Calculated properties

PBE run on MgZn2S2Se (P3m1), +3% biaxial strain in the (0001) plane finished: lowest optical-branch frequency at the BZ center (negative for an imaginary mode) = 52.04 cm-1, orientationally averaged electronic relative permittivity εr,∞ = 5.732, long-wavelength index of refraction (isotropic average) = 2.394
SCC-DFTB (tight binding) run on hcp Ag (P63/mmc), +1.5% biaxial strain in the (11-20) plane finished: cell volume per atom = 19.4 A^3/atom [expt.: unstrained Ag (P63/mmc): volume 17.81 Å³/atom (diffraction)]
PBE+U run on spinel magnesium chromite (remark: not the ground state) finished: maximum local spin moment = 2.941 μB [expt.: ordered moment 2.2 μB (spinel, for Cr)]
PBE+D3(BJ) run on Bi2Ag3PS6 (P-3m1) (remark: doubtful) finished: density of states within about 0.4 eV of the Fermi energy = 0.094 states/eV per atom
PBE run on bismuth tantalum selenide BiTaSe4 (Cmmm) finished: cell volume per atom = 28.9 A^3/atom
PET-OMat-S (machine-learned potential) run on ordered CdS0.75Se0.25 (Pm) finished: ΔEf = -0.64 eV/atom
PBEsol run on lanthanum iron aluminum oxide La2FeAlO6 (R-3), +2.4% axial strain along [1-100] at fixed cross-section (remark: doubtful) finished: me* = 2.19 mₑ
PBE run on Mg2Cd4ZnS7 (R-3m), -1% biaxial strain in the (0001) plane finished: strain energy = 1.709 meV per atom, half-trace of the in-plane stress tensor (compression negative) = -1.432 GPa
MACE-MPA-0 (machine-learned potential) run on titanium yttrium aluminum oxide TiYAl2O6 (P4/mmm) finished: lowest optical-branch frequency at the BZ center (negative for an imaginary mode) = -283.8 cm-1
PBEsol run on rhombohedral perovskite cesium germanium triiodide, +0.5% (11-20) biaxial strain finished: length of lattice vector a = 8.293 angstrom, c = 10.55 angstrom, density = 4.665 g cm⁻³, mean nearest-neighbour distance = 3.035 angstrom, smallest first-neighbour distance of iodine = 2.763 angstrom, maximum distance from I to its first-shell neighbors = 2.765 angstrom [expt.: unstrained CsGeI3 (R3m): a = 8.358, c = 10.61 Å (293 K, diffraction)]
r2SCAN+D3(BJ) run on Sb2STe2, 2D form, biaxial in-plane strain ε = -0.75% (remark: doubtful) finished: E_vac − E_CBM = 3.88 eV
PBE+U run on sodium magnesium vanadium oxide NaMgVO4 (Cmcm) finished: ΔEf = -2.59 eV/atom